Calculated properties

Crystal & Space group & System & Method & Remark & Result & measured \\
\hline
tetragonal Sr2TiSnO6 & I4/m, tetragonal & +1.6% [100] uniaxial strain & PBEsol & - & c 7.987 Å; crystallographic density Dx 5.784 g/cm3; mean distance to the closest neighbouring atom 2.091 Å; min. Ti–1NN distance 1.946 Å; distance from Ti to its farthest first-shell neighbor 1.966 Å; average Poisson strain -0.388 % & - \\
CdHgZnS3 & P3m1 & - & PET-MAD-S 1.6 (machine-learned potential) & without LO-TO splitting & highest Γ-point phonon frequency 323 cm-1 & - \\
D019 V3Sn & - & - & PBE & - & cell volume per atom 15.9 Å^3/atom & volume = 15.99 Å³/atom (diffraction) \\
tetragonal Ca3CdO4 & P4/mmm, tetragonal & - & PBE & - & calculated minimum vertical band gap 2.256 eV & - \\
orthorhombic HfTa2Ge6 & C222, orthorhombic & -2% (100) biaxial strain & PET-MAD-S 1.6 (machine-learned potential) & - & cell volume per atom 15.9 Å^3/atom & - \\
rhombohedral BiSb3Se2Te4 & R3m, rhombohedral & -3% (0001) biaxial strain & PBE+D3(BJ) & - & cell volume per atom 29.3 Å^3/atom & - \\
hexagonal InGaO3 & P63/mmc & +1% uniaxial strain along [0001] & PBE & - & calculated minimum vertical band gap 1.403 eV & unstrained InGaO3 (β-Ga2O3 type, C2/m): band gap = 3.3 eV (approximate) \\
monoclinic Pd2FeNiO4 & C2/m, monoclinic & - & r2SCAN & - & net magnetization 0.73 μ_B/atom & - \\
orthorhombic HfTa2C3 & Immm, orthorhombic & -1% (001) biaxial strain & PET-OMAD-S (machine-learned potential) & - & cell volume per atom 11.2 Å^3/atom & - \\
In3AlP2Sb2 & R3m & +0.5% uniaxial strain along [11-20] & PBE & - & cell volume per atom 30.0 Å^3/atom & - \\
cubic AgCuAuSn & F-43m, cubic & - & PET-OMat-S (machine-learned potential) & - & ΔEf 0.04 eV atom⁻¹ & - \\
trigonal VMoCSi & P3m1, trigonal & - & PBEsol & - & cell volume per atom 11.7 Å^3/atom & - \\
B2 TiPt & Pm-3m, cubic & - & EAM (force field) & without LO-TO splitting & highest Γ-point phonon frequency 204 cm-1 & - \\
trigonal Al2AsSb & P3m1, trigonal & -3% (0001) biaxial strain & r2SCAN & - & cell volume per atom 24.9 Å^3/atom & - \\
tetragonal HfZr3O8 & P-4m2, tetragonal & - & LDA & doubtful & hole conductivity effective mass (directional harmonic mean) 1.215 m0 & - \\
trigonal Ga2AlSb3 & P3m1, trigonal & P3m1 site ordering, fraction of unlike pairs = 33% & PBE & - & ΔEf -0.15 eV atom⁻¹ & - \\
trigonal Al3As2Sb & P3m1, trigonal & +1% (0001) biaxial strain & r2SCAN & - & hole conductivity effective mass (directional harmonic mean) 0.300 m0; energy relative to the unstrained structure 2.344 meV per atom; mean biaxial stress (tension positive) 1.486 GPa & - \\
hexagonal WMoS4 & P-6m2, hexagonal & -1.2% [11-20] uniaxial strain & PBE0@PBE & - & calculated minimum vertical band gap 2.850 eV & unstrained WMoS4 (alloy, P63/mmc): smallest direct gap = 1.92 eV (80 K, reflectance) \\
tetragonal TiRu2Al & P4/mmm, tetragonal & +2% [001] uniaxial strain & PBE & without LO-TO splitting & highest Γ-point phonon frequency 334 cm-1 & - \\
tetragonal HfTiN2 & P4/mmm, tetragonal & - & PBE & - & density of electronic states g(E) within roughly 0.2 eV on either side of the Fermi level 0.413 states/eV per atom; ⟨vF⟩ 7.334 10⁵ m/s; GH 169.4 GPa; VRH Young's modulus 419.3 GPa; elastic constant C11 488.4 GPa; elastic constant C12 186.0 GPa & - \\
orthorhombic W3MoSe4Te4 & Pmm2, orthorhombic & -3% [001] uniaxial strain & GLLB-SC & - & calculated minimum vertical band gap 1.202 eV & - \\
In4Al2P5Sb & Pm & -3% uniaxial strain along [001] & HSE06@PBE & - & calculated minimum vertical band gap 1.117 eV & - \\
rhombohedral Sb2SSeTe & R3m, rhombohedral & +1.5% (0001) biaxial strain & B3LYP & doubtful: the step to a band edge, which was taken from another method's bands, may not hold here & calculated electronic band gap 0.94 eV & - \\
rock-salt NiO & - & +2% (001) biaxial strain & rigid-ion Morse (force field) & not the ground state & energy relative to the unstrained structure 7.983 meV per atom; mean biaxial stress (tension positive) 6.573 GPa & - \\
β-quartz SiO2 & - & +2% (0001) biaxial strain & Tersoff (force field) & - & cell volume per atom 14.5 Å^3/atom & unstrained SiO2 (P6222): volume = 13.23 Å³/atom (diffraction) \\
hexagonal YPdAl & P-62m, hexagonal & at the lattice parameters of YCuAl & LDA & - & density of electronic states g(E) within roughly 0.2 eV on either side of the Fermi level 0.692 states/eV per atom & - \\
monoclinic GaAlSb2 & Cm, monoclinic & - & r2SCAN & - & calculated electronic band gap 0.00 eV & - \\
tetragonal BaVBi2 & I4/mmm, tetragonal & - & SevenNet-l3i5 (machine-learned potential) & without LO-TO splitting & highest Γ-point phonon frequency 161 cm-1 & - \\
rhombohedral Al4C3 & R-3m & -1.5% biaxial strain in the (0001) plane & WC & - & calculated electronic band gap 1.18 eV & unstrained Al4C3 (R-3m): band gap = 3.0 eV (approximate value) \\
rhombohedral Li2GeMoO6 & R-3, rhombohedral & - & LDA & doubtful & average electron effective mass 1.50 m0 & - \\
tetragonal LiAsCr4O8 & I-4m2, tetragonal & +0.5% (001) biaxial strain & PBEsol & - & cell volume per atom 10.4 Å^3/atom & - \\
rhombohedral CaZrP2 & R-3m, rhombohedral & - & LDA & - & ΔEf -1.37 eV atom⁻¹ & - \\